Calculated properties

Within PET-OMat-S (machine-learned potential), cubic SrTiO₃ (space group Pm3̄m, cubic) is found to have an average volume per atom of 12.3 Å³/atom. When it is measured, the volume is 11.91 Å³/atom (diffraction).